DFT results

Q: What does PBE0 give for rutile magnesium fluoride?
A: The calculated smallest direct gap is 10.15 eV.
As measured, it has a band gap of 12.4 eV (reflectance).

Task: estimate the PBEsol result for trigonal barium disilicide(11-20) surface (d_slab = 10.2 Å).
Answer: calculated band gap 0.00 eV
In the lab, bulk BaSi2 (Pnma) shows a band gap of 1.3 eV.